Computed values

| Crystal | Space group | Case | experimental value | Method | Result |
|---|---|---|---|---|---|
| YNiGa | Pnma | (201) surface, no spin | - | r2SCAN | work function 3.47 eV |
| BaSr8CaBe4Ti2N12 | P4/nmm | - | - | r2SCAN | density ρ 4.21 g/cm^3 |
| 1T'-TaTe2 | C2/m | - | - | r²SCAN+D4 | energy barrier for interlayer sliding 3.18 meV Å⁻²; interlayer sliding barrier (at the harder gap if there are two) 3.18 meV Å⁻² |
| BaTiP₂ (barium titanium phosphide) | No. 129 | - | - | r2SCAN | average volume per atom 25.6 Å^3/atom |
| tetragonal V₂O(PO₄) | - | - | - | r2SCAN | average volume per atom 11.2 Å^3/atom |
| potassium bismuthate | No. 167 | NSP calculation | KBiO3 (phase not stated): band gap 2.04 eV | r²SCAN+rVV10 | theoretical energy gap 1.81 eV |
| Ta₂SiB₃ | No. 63 | - | - | r2SCAN | formation energy -0.61 eV per atom |
| Al₂SiO₅ | No. 15 | - | Al2SiO5 (P-1): volume 9.13 Å³/atom (diffraction) | r2SCAN | average volume per atom 8.2 Å^3/atom |
| YAsTe | No. 62 | - | - | r²SCAN+rVV10 | formation energy -1.39 eV per atom |
| Fe₂Co₂Al₇ intermetallic | No. 12 | - | - | r2SCAN | formation energy -0.30 eV per atom |
| orthorhombic beryllium silicon nitride | - | (010) slab | - | r2SCAN | surface formation energy 2.56 J/m^2 |
| LiHgGaF₆ (lithium mercury gallium fluoride) | No. 163 | (10-10) slab | - | band alignment in G0W0 (on r²SCAN's bands) | quasiparticle ionisation energy (IE) from G_0W_0 10.89 eV; EA (G0W0, most stable surface) 4.36 eV |
| monoclinic lanthanum dititanate | - | - | optical gap 4.0 eV | HSE06 | theoretical minimum direct band gap 4.50 eV |
| Zn₂TeSe | No. 160 | (01-18) slab | - | r²SCAN+rVV10 | surface formation energy 0.46 J/m^2 |
| S3O7 | P1 | - | - | HSE06 | theoretical energy gap 4.84 eV |
| Mg₅TeSe₄ | No. 87 | - | - | r²SCAN+rVV10 | magnetic moment per atom 0.00 μB per atom |
| BaGd₁₂Cu₃O₂₃F | No. 1 | - | - | HSE06 | theoretical energy gap 2.35 eV |
| CO2 | Cmce | - | - | DD-RSH-CAM | theoretical energy gap 12.16 eV |
| Li7BiS2 | I4/mmm | (116) surface | - | r²SCAN+rVV10 | surface formation energy 0.54 J/m^2 |
| Mg₃SnN (magnesium tin nitride) | No. 221 | H in an interstitial position (Hᵢ) | - | r2SCAN | E_bind (single H interstitial) -0.36 eV; partial atomic volume of a single added H atom 9.1 Å³; M_tot(host cell + one H atom) − M_tot(host cell) 0.00 Bohr magnetons |
| NiReSbO₇ | No. 147 | - | - | r²SCAN+U+rVV10 | density ρ 6.01 g/cm^3; energy relative to the most stable decomposition products 54 meV per atom |
| CaBi₂O₆ (calcium bismuth oxide) | No. 150 | - | - | r2SCAN | magnetic moment per atom 0.00 μB per atom |
| Zn₅AlV₅O₁₈(CO₃) | No. 1 | NSP calculation | - | r²SCANh | theoretical minimum direct band gap 3.43 eV; density ρ 4.16 g/cm^3 |
| BaSrI4 | P212121 | - | - | r²SCAN+rVV10 | average volume per atom 43.5 Å^3/atom |